C3H5NS2 in P-1, P = 4.5 GPa | HSE06+D3 | lattice constant a 5.053 Å | lattice constant b 5.993 Å | lattice constant c 7.148 Å | density 1.952 g/cm³ | mean distance to the nearest neighbour 1.207 Å | shortest distance from S to its first shell of neighbours 1.659 Å [experiment: C3H5NS2 (P-1): a = 5.484, b = 6.5, c = 7.676 Å (single crystal, 150 K, single-crystal diffraction, on the paper's own axes)]
Sc2FeGa4Sn2 in I4/mmm, -0.75% biaxial strain in the (001) plane | r2SCAN | lattice constant a 4.190 Å | lattice constant c 19.16 Å | density 6.539 g/cm³ | mean distance to the nearest neighbour 2.645 Å | shortest distance from Ga to its first shell of neighbours 2.442 Å | longest distance from Ga to its first shell of neighbours 3.036 Å
Ta6W5Mo in Immm | r2SCAN | lattice constant a 4.565 Å | lattice constant b 6.452 Å | lattice constant c 13.65 Å | density 17.35 g/cm³ | mean distance to the nearest neighbour 2.787 Å
C3H9ClPb in P21/m | HSE06+D3 (remark: doubtful: two programs disagree under rVV10) | lattice constant a 6.005 Å | lattice constant b 8.047 Å | lattice constant c 6.963 Å
Hg3Zn5S7Se in P3m1 | r2SCAN | lattice constant a 3.955 Å | lattice constant c 26.30 Å | density 5.742 g/cm³ | mean distance to the nearest neighbour 2.383 Å
Zr8SiC3 in R-3m, at 8 GPa | r2SCAN | lattice constant a 6.610 Å | lattice constant c 16.87 Å | density 6.194 g/cm³ | mean distance to the nearest neighbour 2.298 Å | shortest distance from Zr to its first shell of neighbours 2.273 Å | longest distance from Zr to its first shell of neighbours 2.493 Å
Ge2SeTe in R3m, R3m order with 40% unlike pairs | r2SCAN+rVV10 | lattice constant a 3.943 Å | lattice constant c 23.86 Å | density 5.455 g/cm³ | mean distance to the nearest neighbour 2.683 Å
Mo2SnSe6 in Cm | r2SCAN+D3(BJ) | lattice constant a 12.95 Å | lattice constant b 3.422 Å | lattice constant c 10.33 Å | density 6.466 g/cm³ | mean distance to the nearest neighbour 2.561 Å | β of the conventional cell 118.3 °
Fe5Pt3 in I-4m2, P = 6 GPa | PBEsol | lattice constant a 3.681 Å | lattice constant c 14.83 Å | density 14.29 g/cm³ | mean distance to the nearest neighbour 2.564 Å | shortest distance from Pt to its first shell of neighbours 2.555 Å | longest distance from Pt to its first shell of neighbours 2.667 Å
BaEuCu2Se2F2 in P4mm, (001) biaxial strain, ε = -1% | PBEsol | lattice constant a 4.023 Å | lattice constant c 8.946 Å | density 7.022 g/cm³ | mean distance to the nearest neighbour 2.491 Å | shortest distance from F to its first shell of neighbours 2.462 Å | longest distance from F to its first shell of neighbours 2.845 Å
BeAs2 in C2/c, at 16 GPa | HSE06 | lattice constant a 10.14 Å | lattice constant b 10.14 Å | lattice constant c 7.947 Å | density 5.454 g/cm³ | mean distance to the nearest neighbour 2.108 Å | shortest distance from Be to its first shell of neighbours 2.088 Å
CuBi2S3F in P21/m, uniaxial strain ε = +1% along [010] | PBEsol (remark: doubtful: the cells may differ in a second way, such as a distortion that only some of them made, so their differences needn't come from the stated change) | lattice constant a 7.564 Å | lattice constant c 9.822 Å | density 7.091 g/cm³ | mean distance to the nearest neighbour 2.420 Å | shortest distance from S to its first shell of neighbours 2.273 Å | longest distance from S to its first shell of neighbours 2.902 Å
TaMoRu2Ni2Si6 in Cm, uniaxial strain ε = +3% along [001] | r2SCAN | lattice constant a 13.57 Å | lattice constant b 3.846 Å | lattice constant c 6.993 Å | density 7.085 g/cm³ | mean distance to the nearest neighbour 2.415 Å | shortest distance from Ru to its first shell of neighbours 2.426 Å
Ag12InSn2 in I4/m | r2SCAN | lattice constant a 6.629 Å | lattice constant c 12.55 Å | density 9.912 g/cm³ | mean distance to the nearest neighbour 2.927 Å
KCoAu3C6N6 in P312 | r2SCAN (remark: doubtful: the run may have ended in a false, metastable or unconverged electronic or spin state) | lattice constant a 6.799 Å | lattice constant c 7.514 Å | density 4.665 g/cm³ [experiment: a = 6.828, c = 7.808 Å (diffraction), density = 4.48 g/cm³ (trigonal, single crystal, measured density)]
C34H30N4S2 in P-1, P = 4 GPa | r2SCAN+D3(BJ) | lattice constant a 4.042 Å | lattice constant b 8.727 Å | lattice constant c 16.36 Å | density 1.667 g/cm³ | mean distance to the nearest neighbour 1.172 Å | shortest distance from H to its first shell of neighbours 1.076 Å